CsHf2Ti4GaSi9Te2 (P-4m2, tetragonal) was studied in DFT (r2SCAN), where its E_form equals -0.64 eV/atom.
Mn2As (P-43m, cubic) was studied in DFT (r2SCAN), where its E_form equals -0.34 eV/atom.
As measured, Ba2TiO4 (P21/c) has a formation enthalpy of -2243 kJ/mol. Ba2TiO4 (P21/c) was studied in DFT (r2SCAN), where its E_form equals -3.30 eV/atom.
Within DFT (r2SCAN), Ta2MoPb (P4/nmm) is found to have an E_form of 0.05 eV/atom.